r²SCAN+rVV10 gives LiBH₄ (F4̄3m) a volume of 8.1 Å³ per atom.
r2SCAN meta-GGA predicts that CsTaB2O6 (Pmn21) has a calculated least direct gap of 4.20 eV.
r²SCAN+rVV10 predicts that the potassium copper telluride KCuTe₂ (P4/mbm) has a volume of 30.9 Å³ per atom.
In the lab, SrI2O6 (P-1) shows a volume of 16.06 Å³/atom (296 K, diffraction). r²SCAN+rVV10 predicts that SrI₂O₆ (P3̄) has a volume of 15.9 Å³ per atom.
PBEsol with the coupling to phonons gives intermetallic PtCuBe₄ (F4̄3m) a Sommerfeld coefficient γ of 4.25 mJ/(mol K²).
r2SCAN meta-GGA predicts that intermetallic Ti₂Ag₂Al (I4/mmm) has a magnetic moment of 0.00 μB per atom.
HSE06 hybrid DFT gives K2UTiO6 (Fm-3m) a calculated band gap of 3.54 eV.
r²SCAN+rVV10 gives intermetallic CdGa₆Al (Pm) a density of 5.86 g/cm³, an energy above competing phases of 62 meV/atom, a cohesive energy of 2.85 eV/atom and a states at Fermi level of 0.23 per eV per atom.
HSE06 hybrid DFT predicts that the cesium lanthanum selenide CsLaSe₂ (R3̄m) has a calculated band gap of 2.90 eV.
In experiments on NaSnN (P63mc), the volume is 17.44 Å³/atom (220 K, diffraction). optB86b-vdW predicts that the sodium tin nitride NaSnN (P6₃mc) has a volume of 17.7 Å³ per atom.
r²SCAN with independent particles and HSE06's gap, at long wavelengths gives Hg₃Ge₃Si₅O₁₇ (P1) a long-wave birefringence by independent particles of 0.349 and a long-wave refractive index by independent particles of 1.75.
r2SCAN meta-GGA predicts that the sodium mercury fluoride NaHgF₃ (R3c) has a Fröhlich coupling α of the electrons of 3.11, a binding of the electrons' large polaron of 133.5 meV, a Fröhlich coupling α of the holes of 9.28, a mean energy of the longitudinal polar phonons of 41 meV, an electronic permittivity behind the polarons of 2.67 and a static permittivity behind the polarons of 7.4.
a calculation of effective masses (r²SCAN on HSE06+D3's structure, without spin-orbit coupling) gives InTeCl (Pnma) a hole mass in the lightest direction of 0.56 mₑ, a hole mass in the heaviest direction of 1.38 mₑ, a holes' distance to the next band at their edge of 0.00 eV, an electrons' least distance to the next band, among the states near their edge of 0.49 eV and a holes' least distance to the next band, among the states near their edge of 0.00 eV.
r2SCAN meta-GGA predicts that intermetallic LiMgPt₂ (P6̄m2) has a magnetic moment of 0.00 μB per atom.
r2SCAN meta-GGA gives intermetallic Sr₄NiAu (P2₁/m) a largest atomic moment of 0.39 μB, a magnetisation of 0.00 T, a size of the spin polarisation at Fermi level of 0.0 % and a lead of parallel spins over the best other order of -11 meV per magnetic atom.
r²SCAN+rVV10 predicts that CaSiH (R3̄m) has an energy above competing phases of 34 meV/atom and a states at Fermi level of 0.16 per eV per atom.
DD-r²SCANH with spin-orbit coupling predicts that Hg₂TeO₃ (Pma2) has a calculated band gap of 3.53 eV.
When Ba2TiO4 (P21/c) is measured, the density is 5.3 g/cm³ (pycnometric). r2SCAN meta-GGA predicts that Ba2TiO4 (Fmm2) has a density of 5.96 g/cm³, an energy above competing phases of 15 meV/atom and a cohesive energy of 6.15 eV/atom.
r2SCAN meta-GGA gives KB₅C (P4mm) a calculated band gap of 1.11 eV.
r2SCAN meta-GGA predicts that LaSbO₂Cl₂ (Pm) has a density of 5.28 g/cm³ and a cohesive energy of 4.83 eV/atom.
HSE06 hybrid DFT predicts that Cs2Li2TiO4 (P-1) has a calculated band gap of 5.50 eV.
r²SCAN+rVV10 predicts that the niobium zinc antimonide NbZnSb (P4/nmm) has a magnetic moment of 0.00 μB per atom.
HSE06 hybrid DFT gives CuSbTe2 (P63mc) a calculated band gap of 0.84 eV.
r²SCAN+D4 gives α-ZrNCl (Pmmn) (remark: or more) an electron mass in the heaviest direction of 50 mₑ and a hole mass in the heaviest direction of 50 mₑ.